{"formula": "orthorhombic AgCuO", "sg": "Cmcm, #63", "case": "(100) biaxial strain, ε = -1.5%", "xc": "PBEsol", "m_h* (harmonic average over directions) [m₀]": 0.930, "ΔE vs. the undeformed cell [meV per atom]": 2.106, "avg. in-plane stress (+ = tension) [GPa]": -1.611}
{"formula": "hexagonal MgLiP", "sg": "P-62m, #189", "xc": "WC", "remark": "doubtful: the gap is so narrow that the bands may be inverted", "m_h* (harmonic average over directions) [m₀]": 0.323}
{"formula": "half-Heusler NiMnSb", "sg": "F-43m, #216", "case": "under 10 GPa", "xc": "PBEsol", "theoretical bandgap [eV]": 0.00, "measured": "NiMnSb (C1_b half-Heusler, F-43m) at ambient pressure: band gap 0 eV (metallic, no gap)"}
{"formula": "tetragonal TlNiSb₂", "sg": "P-4m2, #115", "case": "constrained to the TlAlSb₂ lattice", "xc": "PBEsol", "bulk modulus [GPa]": 15}
{"formula": "trigonal Mg₂Mn₂SeTe₃", "sg": "P3m1, #156", "xc": "SevenNet-l3i5 (machine-learned potential)", "remark": "not the ground state; without LO-TO splitting", "maximum zone-center phonon frequency (no LO-TO splitting) [1/cm]": 229}
{"formula": "orthorhombic Y₂ScNb", "sg": "Pmm2, #25", "xc": "PET-MAD-S 1.6 (machine-learned potential)", "minimum optical phonon frequency ω_min at the Γ point (imaginary modes negative) [1/cm]": 70.77}
{"formula": "cubic Au₃Cd", "sg": "Pm-3m, #221", "case": "under 3 GPa", "xc": "AM05", "volume [Å³ per atom]": 17.1, "measured": "Au3Cd (P4/mmm) at ambient pressure: volume 17.46 Å³/atom (diffraction)"}
{"formula": "SnPbHf2O6", "sg": "Amm2", "xc": "GLLB-SC", "m_h* (harmonic average over directions) [m₀]": 0.715}
{"formula": "cobalt(II) chromite spinel", "xc": "PBEsol", "largest local spin magnetic moment μ_spin [μ_B]": 2.735}
{"formula": "orthorhombic Hf₄TiB₅", "sg": "Immm, #71", "xc": "r²SCAN", "formation enthalpy [eV/atom]": -0.44}
{"formula": "alpha-PbO2-type tin(IV) oxide", "sg": "Pbcn, #60", "case": "under 6 GPa", "xc": "r²SCAN", "lattice parameter a [angstrom]": 4.690, "unit-cell edge length b [angstrom]": 5.683, "c lattice constant [angstrom]": 5.193, "theoretical density [g/cm^3]": 7.233, "mean nearest-neighbor separation [angstrom]": 2.015, "average nearest-neighbor distance at the 6-coordinate Sn site [angstrom]": 2.052, "measured": "SnO2 (Pbcn): a = 4.714, b = 5.727, c = 5.214 Å (powder, X-ray diffraction, on the paper's own axes); SnO2 (tetragonal, P42/mnm) at ambient pressure: density 7 g/cm³"}
{"formula": "cubic Hf₃NbO₈", "sg": "Pm-3m, #221", "case": "(001) biaxial strain, ε = +1.5%", "xc": "r²SCAN", "volume [Å³ per atom]": 10.8}
{"formula": "monoclinic Hf₂Ti₂S₇Se", "sg": "Cm, #8", "xc": "PBE0", "theoretical bandgap [eV]": 1.45}
{"formula": "bcc elemental tantalum", "xc": "EAM (force field)", "bulk modulus [GPa]": 192, "measured": "bulk modulus 196.3 GPa (bcc, polycrystal, 298 K)"}
{"formula": "rhombohedral YSc₂InN₄", "sg": "R3m, #160", "case": "(0001) biaxial strain, ε = -0.75%", "xc": "PBE", "volume [Å³ per atom]": 12.6}
{"formula": "Mg₃CuCl₈", "case": "isolated sheet, +1.6% in-plane biaxial strain", "xc": "PBE", "net magnetic moment μ [μB/atom]": 0.08}
{"formula": "monoclinic Mg₃Zn₂Cd₃Se₈", "sg": "Pm, #6", "xc": "PET-OMat-S (machine-learned potential)", "remark": "without LO-TO splitting", "maximum zone-center phonon frequency (no LO-TO splitting) [1/cm]": 296}
{"formula": "monoclinic Bi₄PO₄Cl", "sg": "C2/m, #12", "xc": "PBE", "m_h* (harmonic average over directions) [m₀]": 0.574}
{"formula": "Li2NbVF6", "sg": "R3", "case": "+1.12% shear strain between [0001] and [11-20]", "xc": "PBEsol", "remark": "doubtful", "m_h* (harmonic average over directions) [m₀]": 2.810, "ΔE vs. the undeformed cell [meV per atom]": 0.153, "τ [GPa]": 0.439}
{"formula": "orthorhombic TiW", "sg": "Cmmm, #65", "case": "uniaxial strain ∥ [001]: +3.6%", "xc": "EAM (force field)", "remark": "without LO-TO splitting", "maximum zone-center phonon frequency (no LO-TO splitting) [1/cm]": 253}
{"formula": "hexagonal W₂Mn₃Si", "sg": "P6₃/mmc, #194", "case": "uniaxial strain ∥ [0001]: -1.2%", "xc": "PBEsol", "net magnetic moment μ [μB/atom]": 0.63}
{"formula": "orthorhombic Sr₂SnS₄", "sg": "Ama2, #40", "case": "uniaxial strain ∥ [100]: +1%", "xc": "r²SCAN", "lattice parameter a [angstrom]": 10.15, "unit-cell edge length b [angstrom]": 10.39, "c lattice constant [angstrom]": 7.283, "theoretical density [g/cm^3]": 3.650, "mean nearest-neighbor separation [angstrom]": 2.549, "smallest first-neighbour distance of sulfur [angstrom]": 2.393, "measured": "Sr2SnS4 (Ama2): a = 9.977, b = 10.311, c = 7.243 Å (powder X-ray diffraction, on the paper's own axes); unstrained Sr2SnS4 (orthorhombic): density 3.76 g/cm³ (calculated from X-ray cell)"}
{"formula": "tetragonal GaAlP₂", "sg": "P-4m2, #115", "case": "constrained to the GaAlAs₂ lattice", "xc": "PBE+D3(BJ)", "minimum optical phonon frequency ω_min at the Γ point (imaginary modes negative) [1/cm]": 130.7}
{"formula": "cubic Ni (nickel)", "sg": "Im-3m, #229", "xc": "PBEsol", "net magnetic moment μ [μB/atom]": 0.52, "measured": "Ni (bcc, Im-3m): saturation moment per atom 0.52 μB (film under 3.5 nm thick on GaAs(001))"}